K3Nb8O21 (P63/mcm): calculated and measured properties

Volume. Calculations give 13.72 Å³/atom with r2SCAN. In the lab it is 13.67 Å³/atom (diffraction) and 13.68 Å³/atom (diffraction).